Computed values

corundum-type indium oxide (space group R-3c) by PBEsol -> density 7.209 g/cc, avg. NN distance rNN 2.133 Å, lattice parameter a 5.518 Å, lattice parameter c 14.55 Å, avg. NN distance at the In site (6 neighbors) 2.197 Å; vs observed: density 7.31 g/cm³ (rhombohedral), a = 5.487, c = 14.51 Å (α, corundum)
AlIn5P6 (space group Immm) by PBE -> density 5.196 g/cc, avg. NN distance rNN 2.658 Å, lattice parameter a 4.587 Å, lattice parameter b 7.341 Å, lattice parameter c 14.94 Å, average P-site bond length (first coordination sphere) 3.058 Å
rhodium germanide (space group F-43m) by PBE -> density 6.968 g/cc, avg. NN distance rNN 2.386 Å, lattice parameter a 5.510 Å, min. NN distance for Rh 2.386 Å; vs observed: RhGe (Pnma): density 9.8 g/cm³
SiGe5 (space group P3m1) by PBE -> density 4.672 g/cc, avg. NN distance rNN 2.455 Å, lattice parameter a 4.032 Å, lattice parameter c 9.876 Å, avg. NN distance at the Si site (4 neighbors) 2.447 Å
L10 PdPt (space group P4/mmm) by r²SCAN -> density 16.57 g/cc, avg. NN distance rNN 2.774 Å
Mn4GeS8 (space group F-43m) by PBE -> density 4.285 g/cc, avg. NN distance rNN 2.239 Å, lattice parameter a 9.476 Å, avg. NN distance at the Mn site (9 neighbors) 2.491 Å
IrPdNi2Si4 (space group Pm) by PBEsol -> density 8.309 g/cc, avg. NN distance rNN 2.339 Å, lattice parameter a 5.324 Å, lattice parameter b 3.390 Å, lattice parameter c 5.850 Å, cell angle beta (conventional cell) 90.30 °
CoIn3 (space group P42/mnm) by LDA -> density 8.617 g/cc, avg. NN distance rNN 2.558 Å, lattice parameter a 6.702 Å, lattice parameter c 6.923 Å, avg. NN distance at the Co site (9 neighbors) 2.631 Å; vs observed: a = 6.834, c = 7.092 Å (diffraction)
PbGe3Si2N8 (space group Pm) by PBE -> density 5.509 g/cc, avg. NN distance rNN 1.817 Å, lattice parameter a 7.993 Å, lattice parameter b 3.108 Å, lattice parameter c 8.157 Å, cell angle beta (conventional cell) 118.0 °
Mn2AsBr (space group P3m1) by rVV10 -> density 4.672 g/cc, avg. NN distance rNN 2.488 Å, lattice parameter a 4.004 Å, lattice parameter c 6.775 Å, avg. NN distance at the As site (4 neighbors) 2.463 Å
In3Mn6LiSb3 (space group P-6m2) by PBEsol -> density 7.955 g/cc, avg. NN distance rNN 2.644 Å, lattice parameter a 5.384 Å, lattice parameter c 8.700 Å, avg. NN distance at the Mn site (10 neighbors) 2.690 Å
Ga4Mn (space group Im-3m), ε_biax = +2.4% in the (001) plane by PBE -> density 6.069 g/cc, avg. NN distance rNN 2.458 Å, shortest Ga nearest-neighbour distance 2.458 Å, maximum first-shell Ga–neighbour separation r_max 2.458 Å, lattice strain Δd/d0 of the (001) planes -1.389 %